According to DD-r2SCANH with spin-orbit coupling, Cd1 O4 Zn3 (space group I-42m) has a lowest direct band-to-band transition energy minus band gap in DD-r2SCANH of 0.00 eV. According to r2SCAN+rVV10, Bi8 Se9 (space group R-3m) has a shear modulus μ of 20 GPa and an E of 50 GPa. At the DFT-r2SCAN level, a (0001)-oriented Au1 C2 V3 surface (space group R-3m) shows a vacuum work function of 4.94 eV. At the DFT-r2SCAN level, Nd1 Pt1 Sb1 (space group P63mc) shows a bulk elastic modulus of 96 GPa. At the a Pourbaix diagram (r2SCAN, with tabulated energies of ions and oxides) level, Cs5 Ge3 (space group C2) (pH: 7) shows a Gibbs free energy relative to the stable Pourbaix phases at 0 V and pH 7 of 1.84 eV/atom, a fraction of non-O, non-H atoms dissolved or released as gas at pH 7 and 0 V of 100 % and a PBR based on oxygen-containing solid products (pH 7, 0 V) of 0.0. At the DFT-r2SCAN level, CaSc22TcSe24S24 (space group P1) (remark: the magnetic order is undecided) shows a largest atomic magnetic moment of 2.00 μB and an energy of the lowest non-ferromagnetic order relative to the ferromagnetic state of -1 meV per magnetic atom. At the DFT-r2SCAN level, Sc2TeSe (space group R3m) shows a mass density of 5.43 g/cm^3, a signed distance to the hull of all other phases (positive above) of 43 meV/atom, a cohesive energy of 4.78 eV/atom and a total DOS at the Fermi energy of 0.12 per eV per atom. According to DFT-r2SCAN, Cs2 H6 K1 Y1 (space group P21) has a net magnetic moment μ of 0.00 Bohr magnetons per atom. At the DFT-r2SCAN level, C1 Mo1 N2 Nb2 (space group Amm2) shows a bulk elastic modulus of 340 GPa. According to optB86b-vdW, As2 Te2 W1 (space group P3m1) has a mass density of 7.62 g/cm^3 and a signed distance to the hull of all other phases (positive above) of 40 meV/atom. At the DFT-r2SCAN level, a (10-14)-oriented Fe1 Pt7 Ru8 Sc15 V1 surface (space group R3m) shows an E_surf of 1.85 J m⁻². At the DFT-r2SCAN level, K1 S8 V4 (space group R3m) shows an average volume per atom of 23.7 Å³ per atom. At the DFT-HSE06 level, LiAg24Ca7F48 (space group Cm) (remark: the magnetic order is undecided) shows a largest atomic magnetic moment of 0.58 μB and a μ0M of 0.04 T. According to DFT-r2SCAN, Ba1 N1 O1 Sc1 (space group P4/nmm) has a net magnetic moment μ of 0.00 Bohr magnetons per atom. According to r2SCAN+rVV10, C4 Co1 Li1 O4 (space group P-43m) has a bulk elastic modulus of 34 GPa. At the DFT-r2SCAN level, Ba8 Bi5 Mg3 O24 (space group Pm-3m) shows an E_form of -2.18 eV/atom. At the DFT-r2SCAN level, the (12-32) surface of TaNb2Re3 (space group P-3m1) shows an E_surf of 3.45 J m⁻². According to DFT-r2SCAN, Ca1 Mn2 P2 (space group P-3m1) has a mean linear thermal expansion coefficient at room temperature within the full quasi-harmonic approximation (r2SCAN) of 12.5 10⁻⁶/K, a r²SCAN fraction of the positive part of CTE(300 K) compensated by modes with γi < 0 of 0.00 %, a lowest linear thermal expansion coefficient in any direction at room temperature (r2SCAN) of 10.8 10⁻⁶/K and a largest principal thermal expansion coefficient at room temperature calculated with r2SCAN of 14.3 10⁻⁶/K. At the DFT-r2SCAN level, Na2Gd2HfSi3O12 (space group Ibca) shows a bulk elastic modulus of 126 GPa. According to RPBE, Bi1 La2 Sb1 (space group P4/mmm) (slab: large) has a H adsorption energy (RPBE) of 0.71 eV, a ΔE_ads(CO) at the RPBE level of -0.33 eV and a DFT-RPBE adsorption energy of atomic hydrogen minus that of CO of 1.04 eV. At the r2SCAN+rVV10 level, Cd20 Li3 Se24 V1 (space group R3) shows an E_form of -0.74 eV/atom. At the r2SCAN+rVV10 level, Mn1 Pd15 Se32 (space group P1) shows an average volume per atom of 21.7 Å³ per atom. At the DFT-r2SCAN level, Co3 Cu1 Si4 (space group R3) shows an average volume per atom of 10.9 Å³ per atom. At the DFT-r2SCAN level, aluminium fluoride (space group P-1) shows a calculated smallest direct gap of 9.14 eV. Experiment gives AlF3 (R-3c) a band gap of 11.0 eV (approximate value). At the r2SCAN+U+rVV10 level, a (01-12)-oriented Al1 I3 Mn1 surface (space group R-3) shows an E_surf of 0.22 J m⁻². At the DFT-r2SCAN level, Al12 C3 N8 (space group R3m) shows a shear modulus μ of 127 GPa and an E of 313 GPa. According to r2SCAN+rVV10, a (100)-oriented Cu1 Ga8 Li7 S16 surface (space group P-4) (alternate slab termination) has an E_surf of 0.70 J m⁻². At the DFT-r2SCAN level, Ga2 Hf2 Ru5 (space group P3m1) shows a mass density of 12.31 g/cm^3, a signed distance to the hull of all other phases (positive above) of 99 meV/atom, a cohesive energy of 6.03 eV/atom and a total DOS at the Fermi energy of 0.42 per eV per atom. At the DFT-r2SCAN level, CrTi2O6 (space group I41/amd) shows a mass density of 4.05 g/cm^3, a signed distance to the hull of all other phases (positive above) of 60 meV/atom, a cohesive energy of 6.21 eV/atom and a total DOS at the Fermi energy of 0.05 per eV per atom. At the DFT-r2SCAN level, Sm3Co2Ge3 (space group Cmcm) (remark: 4f moments left out) shows a net magnetic moment μ of 0.00 Bohr magnetons per atom. At the DFT-r2SCAN level, Al1 B2 Co2 (space group I41/amd) shows a mass density of 6.20 g/cm^3, a signed distance to the hull of all other phases (positive above) of 86 meV/atom, a cohesive energy of 5.33 eV/atom and a total DOS at the Fermi energy of 0.39 per eV per atom. At the r2SCAN+rVV10 level, Y2MgTe4 (space group Pnma) shows a bulk elastic modulus of 43 GPa.